We ran HSE on the Sn_{In} defect (site 1 of 3) in GaIn3ScN5 (No. 160) (substituted fraction x = 1/9) and found that its computed largest eigenvalue gap in the neighborhood of the Fermi level is 0.993 eV and its computed occupied-unoccupied gap is 0.000 eV.

We ran DD-RSH-CAM on W substituting for Ni in Ni2SiO4 (Fd-3m) (25% W) and found that its computed largest eigenvalue gap in the neighborhood of the Fermi level is 3.669 eV, its computed occupied-unoccupied gap is 1.563 eV, its total spin moment ms of the cell is 8 μ_B and its largest atomic spin magnetic moment is 1.860 μ_B.

When the neutral V_{Cl} defect in a sheet of HgTeCl (36 atoms/cell) is calculated with HSE, the computed largest eigenvalue gap in the neighborhood of the Fermi level is 1.659 eV and the computed occupied-unoccupied gap is 0.000 eV.

When the Mn_{Si} defect in tribarium silicate (Ba3SiO5) (No. 140) (substituted fraction x = 1/4) is calculated with PBE0, the computed largest eigenvalue gap in the neighborhood of the Fermi level is 3.819 eV, the computed occupied-unoccupied gap is 3.819 eV, the total spin moment ms of the cell is 3 μ_B and the largest atomic spin magnetic moment is 2.454 μ_B.

We ran r²SCAN on In substituting for Ni in Ca2NiN2 (I4/mmm) (1 in 6) (remark: doubtful: the moment doesn't fit the electron count, so bands are partly filled on this k-mesh) and found that its computed largest eigenvalue gap in the neighborhood of the Fermi level is 0.609 eV and its computed occupied-unoccupied gap is 0.000 eV.

When the neutral V_{Br} defect (5-fold site) in Cu2RbBr3 (No. 63) (24 atoms/cell) is calculated with r²SCANh (remark: doubtful), the computed largest eigenvalue gap in the neighborhood of the Fermi level is 1.083 eV.

When a neutral Hg vacancy in Be2HgZnS4 (Cm) (32-atom cell) is calculated with HSE, the computed largest eigenvalue gap in the neighborhood of the Fermi level is 2.659 eV and the computed occupied-unoccupied gap is 0.000 eV.

When Ga substituting for Zn (site 4 of 4) in Zn6SSe5 (R3) (1 in 24) is calculated with DD-RSH-CAM, the computed largest eigenvalue gap in the neighborhood of the Fermi level is 2.213 eV and the largest atomic spin magnetic moment is 0.171 μ_B.

We ran HISS on a neutral S-on-In antisite (site 3 of 4) in In4Ga4SSe7 (Cm) (48-atom cell) and found that its computed largest eigenvalue gap in the neighborhood of the Fermi level is 0.754 eV, its computed occupied-unoccupied gap is 0.727 eV, its total spin moment ms of the cell is 1 μ_B and its largest atomic spin magnetic moment is 0.590 μ_B.

When In5GaSe3S3 (P3m1) is calculated with HSE06+D3, the computed largest eigenvalue gap in the neighborhood of the Fermi level is 1.487 eV and the computed occupied-unoccupied gap is 1.487 eV.

We ran HSE on the Fe_{Ag} defect in silver aluminum disulfide (AgAlS2) (No. 156) (substituted fraction x = 1/9) and found that its computed largest eigenvalue gap in the neighborhood of the Fermi level is 1.298 eV, its computed occupied-unoccupied gap is 1.298 eV, its total spin moment ms of the cell is 3 μ_B and its largest atomic spin magnetic moment is 2.796 μ_B. In experiments on undoped AgAlS2 (I-42d), the band gap is 3.13 eV (single crystal, room-temperature gap).

We ran DFT-LDA on zinc orthosilicate-V and found that its computed largest eigenvalue gap in the neighborhood of the Fermi level is 2.256 eV and its computed occupied-unoccupied gap is 2.256 eV. In the lab, Zn2SiO4 (willemite, R-3) shows a band gap of 5.4 eV.

We ran HSE on the Ge_{In} defect (site 2 of 2) in Al3GaIn2As6 (No. 156) (substituted fraction x = 1/8) (remark: doubtful) and found that its computed largest eigenvalue gap in the neighborhood of the Fermi level is 0.612 eV, its total spin moment ms of the cell is 0.000 μ_B and its largest atomic spin magnetic moment is 0.000 μ_B.

We ran DFT-LDA on copper(I) tetracyanoborate (CuBC4N4) (No. 215) and found that its computed largest eigenvalue gap in the neighborhood of the Fermi level is 3.360 eV and its computed occupied-unoccupied gap is 3.360 eV.

We ran HSEsol on the neutral V_{Se} defect (site 2 of 3) in TlAsSe3 (No. 4) (40 atoms/cell) and found that its computed largest eigenvalue gap in the neighborhood of the Fermi level is 1.413 eV and its computed occupied-unoccupied gap is 1.413 eV.

We ran HSE on the Tl_{Hg} defect (site 1 of 2) in Hg3Cd5Te8 (No. 42) (substituted fraction x = 1/6) and found that its computed largest eigenvalue gap in the neighborhood of the Fermi level is 0.419 eV and its computed occupied-unoccupied gap is 0.000 eV.

We ran HSE on a neutral Mg-on-Zn antisite (site 1 of 2) in MgCdZn6O8 (P3m1) (32-atom cell) and found that its computed largest eigenvalue gap in the neighborhood of the Fermi level is 2.554 eV and its computed occupied-unoccupied gap is 2.554 eV.

We ran DFT-LDA on GaInCdO4 (No. 8) and found that its computed largest eigenvalue gap in the neighborhood of the Fermi level is 0.324 eV and its computed occupied-unoccupied gap is 0.324 eV.

We ran PBE0 on In2Ga5P2As5 (Imm2) and found that its computed largest eigenvalue gap in the neighborhood of the Fermi level is 1.799 eV and its computed occupied-unoccupied gap is 1.799 eV.

When V3O7 (Pmmn) is calculated with HSE06+D3(BJ) (remark: doubtful), the computed largest eigenvalue gap in the neighborhood of the Fermi level is 1.886 eV.

We ran HSE on BeNa2S2 (No. 15) and found that its computed largest eigenvalue gap in the neighborhood of the Fermi level is 4.615 eV and its computed occupied-unoccupied gap is 4.615 eV.

When S substituting for O (4-fold site) in M-type GdTaO4 (C2/c) (1 in 16) is calculated with HISS, the computed largest eigenvalue gap in the neighborhood of the Fermi level is 5.462 eV, the computed occupied-unoccupied gap is 5.462 eV, the total spin moment ms of the cell is 28 μ_B and the largest atomic spin magnetic moment is 6.940 μ_B.

We ran mBJ on the neutral V_{Ag} defect in AgBGeO4 (No. 82) (28 atoms/cell) and found that its computed largest eigenvalue gap in the neighborhood of the Fermi level is 4.198 eV and its computed occupied-unoccupied gap is 0.000 eV.

We ran DFT-LDA on Al2Ga3ScN6 (No. 146) and found that its computed largest eigenvalue gap in the neighborhood of the Fermi level is 2.653 eV and its computed occupied-unoccupied gap is 2.653 eV.